DFT results

We ran HISS on the (10-10) surface of HfMo2N3 in P6322 (8.7 Å film) and found that its computed band gap is 0.0 eV.
When a (110)-oriented surface of SrHN in I4mm (15.9 Å slab) is calculated with HSE06, the computed band gap is 1.9 eV.
We ran HSE06 on the (100) surface of CaCoSi in P4/nmm (13.5 Å film) and found that its computed band gap is 0.0 eV.
We ran HISS on the (100) surface of InCu3Au4Sn4 in C2/m (19.9 Å film) and found that its computed band gap is 0.0 eV.
When a (100)-oriented surface of W-Rh-Ni compound WRhNi6 in I4/mmm (9.1 Å slab) is calculated with HISS, the computed band gap is 0.0 eV.
We ran HSE06 on a (100)-oriented surface of In3N2P in Imm2 (3.7 Å slab) and found that its computed band gap is 2.3 eV.
We ran HSE06 on a (101)-oriented surface of Tl2SeCl2Br4 in I4/m (5.8 Å slab) and found that its computed band gap is 2.8 eV.
We ran vdW-DF-C09 on a (101)-oriented surface of Sr-Pd-In-Sn compound Sr2PdIn2Sn4 in I4/mmm (11.4 Å slab) and found that its computed band gap is 0.0 eV.
We ran HSE06 on a (010)-oriented surface of Pd-Au-Cu compound Pd3Au4Cu in C2/m (4.0 Å slab) and found that its computed band gap is 0.0 eV.
We ran HSE12 on a (100)-oriented surface of Cs2IrCl4Br2 in I4/mmm (7.4 Å slab) (remark: doubtful: the cells may be in different spin or electronic states, so their differences needn't come from the stated change) and found that its computed band gap is 1.8 eV.
We ran PBEsol on the Ti-Zn-Bi compound TiZnBi in I4/mmm and found that its computed band gap is 0.0 eV.
When a (010)-oriented surface of Mn-Rh-Al compound MnRh6Al5 in Cmmm (12.6 Å slab) is calculated with LDA, the computed band gap is 0.0 eV.
We ran HSE12 on the (110) surface of Co2P2O7 in C2/m (10.0 Å film) and found that its computed band gap is 5.5 eV.
When the (101) surface of La2Zr2O5Te2 in I4/mmm (4.1 Å film) is calculated with HISS, the computed band gap is 1.6 eV.
We ran MS0 on a (110)-oriented surface of Mg-Sc-Pt-Au compound MgScPtAu in F-43m (11.5 Å slab) and found that its computed band gap is 0.0 eV.
When the (010) surface of IrB in Pnma (3.8 Å film) is calculated with HSEsol, the computed band gap is 0.0 eV.
As measured, InSe (P-6m2) has an optical gap of 1.9 eV (film, 2 layers, 300 K, photoluminescence). We ran HSE06@PBE on a sheet of ε-InSe in P-6m2 (3 layers) and found that its computed band gap is 1.5 eV.
When a (100)-oriented surface of TiW2NbO8 (titanium tungsten niobium oxide) in Cmmm (10.1 Å slab) is calculated with PBEsol, the computed band gap is 0.0 eV.
We ran LDA on germanium monoxide (GeO) in Pca21 and found that its computed band gap is 1.9 eV.
When the Sc-Au-Ag compound Sc6Au5Ag in Cmmm is calculated with PBEsol, the computed band gap is 0.0 eV.
When a (100)-oriented surface of V2TaNb2C5 (vanadium tantalum niobium carbide) in C2/m (13.3 Å slab) is calculated with r2SCAN, the computed band gap is 0.0 eV.
When WO3 (P21/c) is measured, the band gap is 2.7 eV (indirect). When tungsten(VI) oxide (WO3) in P21/m is calculated with HSE06, the computed band gap is 2.0 eV.
When Sb2S2Te in R3m is calculated with HISS, the computed band gap is 1.1 eV.
When the Ta-Nb-Mn compound TaNb4Mn5 in P4/mmm is calculated with vdW-DF3-opt1, the computed band gap is 0.0 eV.